Computed values

Q: What does PET-OMAD-S (machine-learned potential) give for monoclinic Au2AgPd6Mg3 (space group C2/m)?
A: The S-wave velocity of the polycrystalline material is 2.192 km s⁻¹ and the elastic Debye temperature θD is 293.7 K.

Q: What does DFT-r2SCAN give for tetragonal BiLa2 (space group I4/mmm)?
A: The lowest optical phonon frequency at Γ (imaginary shown as negative) is 48.52 cm⁻¹.

Task: estimate the DFT-PBEsol result for hexagonal CoMn (space group P-6m2).
Answer: bulk elastic modulus 307 GPa

Q: What does PET-OMat-S (machine-learned potential) give for tetragonal AlGa2AsSb2 (space group I-4m2)?
A: The formation energy from the elements is 0.05 eV atom⁻¹.

Q: What does DFT-r2SCAN give for trigonal Ti3CN2 (space group P-3m1)?
A: The formation energy from the elements is -1.67 eV atom⁻¹.

Task: estimate the GAM result for hexagonal lead telluride (PbTe) (space group P63/mmc).
Answer: lowest optical phonon frequency at Γ (imaginary shown as negative) -56.62 cm⁻¹

When InAs (wurtzite, P63mc) is measured, the band gap is 0.48 eV (nanostructure, 10 K, polarized photocurrent spectroscopy).
Task: estimate the SCAN0 result for wurtzite indium arsenide (+0.8% [0001] uniaxial strain).
Answer: calculated energy gap 1.26 eV

Q: What does DFT-HSE06 give for RbTcF6 (space group Fm-3m) (+3% biaxial strain in the (110) plane, other dimensions held) (remark: doubtful)?
A: The calculated energy gap is 2.15 eV.

Q: What does vdW-DF give for rhombohedral Mg2PH (space group R-3m)?
A: The mean atomic volume is 21.4 Å³ per atom.

Q: What does DFT-r2SCAN give for RbF2 (space group I4/mmm) (+3% uniaxial strain along [100]) (remark: without LO-TO splitting)?
A: The highest optical phonon frequency at Γ is 420 cm⁻¹.

Q: What does PBEsol on HSE06 bands + spin-orbit coupling give for rhombohedral AlZnScO4 (space group R3m)?
A: The μn (directional avg., T = 300 K) is 161.9 cm²/(V s), the basal-plane component of the electron mobility tensor at 300 K is 176.5 cm²/(V s), the c-axis component of the electron mobility tensor at 300 K is 132.7 cm²/(V s), the electron mobility μe in the loading direction at T = 300 K is 132.7 cm²/(V s) and the mean electron mobility transverse to the applied stress at 300 K is 176.5 cm²/(V s).

Task: estimate the DFT-r2SCAN result for K2CrOCl5 (space group Cm).
Answer: mean atomic volume 26.3 Å³ per atom

Q: What does M11 give for trigonal Ga6Se5S (space group P3m1) (uniaxially strained by +2.4% along [1-100], zero transverse strain)?
A: The calculated energy gap is 5.92 eV.

Task: estimate the PET-OMat-S (machine-learned potential) result for tetragonal Al5CuRu4 (space group P4/mmm) (remark: without LO-TO splitting).
Answer: highest optical phonon frequency at Γ 353 cm⁻¹

Task: estimate the MACE-MPA-0 (machine-learned potential) result for hexagonal ZrTiCGe (space group P-6m2) (remark: without LO-TO splitting).
Answer: highest optical phonon frequency at Γ 507 cm⁻¹

Q: What does DFT-r2SCAN give for orthorhombic RhPtB2 (space group F222)?
A: The mass per unit volume is 9.918 g/cm3, the average distance from each atom to its closest neighbor is 1.934 Å, the mean nearest-neighbour (NN) distance of platinum for a coordination number of 4 is 2.143 Å and the mean nearest-neighbour (NN) distance of rhodium for a coordination number of 4 is 2.143 Å.